Simulation summary

LDA predicts that GdB$_{6}$ in Pm$\bar{3}$m has a largest spin moment on one atom of 6.694 μB. As measured, GdB6 (Pm-3m) has an ordered moment of 6.9 μB (for Gd, by neutron diffraction).